PET-MAD-S 1.6 (machine-learned potential) gives B₃NP₂ in P3m1, no. 156 a single-crystal elastic constant C44 of 162.1 GPa, a ν_VRH of 0.209, a Vickers hardness H_V from an empirical formula of 22.14 GPa, an aggregate compressional wave velocity V_P of 11.42 km/s, a S-wave velocity of the polycrystalline material of 6.927 km/s and a Debye temperature from elastic wave velocities of 1064 K.
PBE gives cubic barium ruthenate a single-crystal elastic constant C44 of 83.36 GPa, a maximum atom-resolved spin moment of 1.159 μB, a ν_VRH of 0.267, an aggregate compressional wave velocity V_P of 5.982 km/s, a S-wave velocity of the polycrystalline material of 3.375 km/s and a Debye temperature from elastic wave velocities of 472.6 K.
PBE gives InGaAs2 in P3m1 (on the lattice of InGaSb2) (remark: doubtful) a single-crystal elastic constant C44 of 19.28 GPa, a ν_VRH of 0.023, an aggregate compressional wave velocity V_P of 3.152 km/s, a S-wave velocity of the polycrystalline material of 2.203 km/s and a Debye temperature from elastic wave velocities of 221.4 K.
PBEsol predicts that tin in I4/mmm, no. 139 (remark: doubtful) has a single-crystal elastic constant C44 of 18.13 GPa, a ν_VRH of 0.312, a Vickers hardness H_V from an empirical formula of 2.523 GPa, an aggregate compressional wave velocity V_P of 3.410 km/s, a S-wave velocity of the polycrystalline material of 1.784 km/s and a Debye temperature from elastic wave velocities of 177.4 K. In the lab, Sn (I41/amd) shows a Poisson's ratio of 0.36 and a transverse speed of sound of 1.67 km/s (polycrystal, 295 K). In the lab, Sn (body-centred tetragonal, I41/amd) shows a Knoop hardness of 7 kgf/mm². In the lab, Sn (white, I41/amd) shows a longitudinal speed of sound of 3.3 km/s (298 K) and a Debye temperature of 195 K.
AM05 gives β-lithium aluminide a single-crystal elastic constant C44 of 61.27 GPa, a ν_VRH of 0.209, an aggregate compressional wave velocity V_P of 7.727 km/s, a S-wave velocity of the polycrystalline material of 4.685 km/s and a Debye temperature from elastic wave velocities of 613.8 K.
PET-MAD-S 1.6 (machine-learned potential) gives NbGaRb₄F₁₂ in P3̄m1, no. 164 a single-crystal elastic constant C44 of 7.69 GPa.
PBE predicts that ZnHgSeTe in R3m, no. 160 (remark: doubtful) has a single-crystal elastic constant C44 of 14.51 GPa, a ν_VRH of 0.348, an aggregate compressional wave velocity V_P of 3.011 km/s, a S-wave velocity of the polycrystalline material of 1.455 km/s and a Debye temperature from elastic wave velocities of 156.7 K.
PBE gives Hg2ZnSTe2 in P3m1 a single-crystal elastic constant C44 of 13.61 GPa, a ν_VRH of 0.411, an aggregate compressional wave velocity V_P of 2.699 km/s, a S-wave velocity of the polycrystalline material of 1.047 km/s and a Debye temperature from elastic wave velocities of 112.3 K.
PBEsol predicts that palladium in Fm3̄m, no. 225 has a single-crystal elastic constant C44 of 75.96 GPa. In experiments on it, the C44 is 71.7 GPa (single crystal, 300 K, adiabatic).
PBEsol gives Pd₂LiSi in Fm3̄m, no. 225 a single-crystal elastic constant C44 of 82.57 GPa, a ν_VRH of 0.365, an aggregate compressional wave velocity V_P of 5.227 km/s, a S-wave velocity of the polycrystalline material of 2.406 km/s and a Debye temperature from elastic wave velocities of 346.1 K. In the lab, it shows a Debye temperature of 230 K (polycrystal, calorimetric, T³ term of the low-temperature heat capacity).
PET-OMat-S (machine-learned potential) gives Sn₃ZrSe₈ in R3̄m, no. 166 a single-crystal elastic constant C44 of 18.35 GPa.
SevenNet-0 (machine-learned potential) gives HfTi2N3 in I4/mmm a single-crystal elastic constant C44 of 79.90 GPa, a ν_VRH of 0.313, an aggregate compressional wave velocity V_P of 7.344 km/s, a S-wave velocity of the polycrystalline material of 3.828 km/s and a Debye temperature from elastic wave velocities of 583.5 K.
PET-OMat-S (machine-learned potential) gives Sn₃Hf₃N₈ in R3̄m, no. 166 a single-crystal elastic constant C44 of 70.22 GPa, a ν_VRH of 0.306, an aggregate compressional wave velocity V_P of 5.719 km/s, a S-wave velocity of the polycrystalline material of 3.022 km/s and a Debye temperature from elastic wave velocities of 421.8 K.
PET-OMat-S (machine-learned potential) gives Si₃As₄ in P6₃/m, no. 176 a single-crystal elastic constant C44 of 22.88 GPa, a ν_VRH of 0.340, an aggregate compressional wave velocity V_P of 4.503 km/s, a S-wave velocity of the polycrystalline material of 2.216 km/s and a Debye temperature from elastic wave velocities of 251.6 K.
PET-MAD-S 1.6 (machine-learned potential) predicts that SnPb₄Se₅ in I4/mmm, no. 139 has a single-crystal elastic constant C44 of 12.81 GPa, a ν_VRH of 0.294, an aggregate compressional wave velocity V_P of 3.197 km/s, a S-wave velocity of the polycrystalline material of 1.726 km/s and a Debye temperature from elastic wave velocities of 186.3 K.
EAM (force field) gives PtCoFe₂ in R3m, no. 160 a single-crystal elastic constant C44 of 42.19 GPa, a ν_VRH of 0.369, an aggregate compressional wave velocity V_P of 4.145 km/s, a S-wave velocity of the polycrystalline material of 1.887 km/s and a Debye temperature from elastic wave velocities of 275.1 K.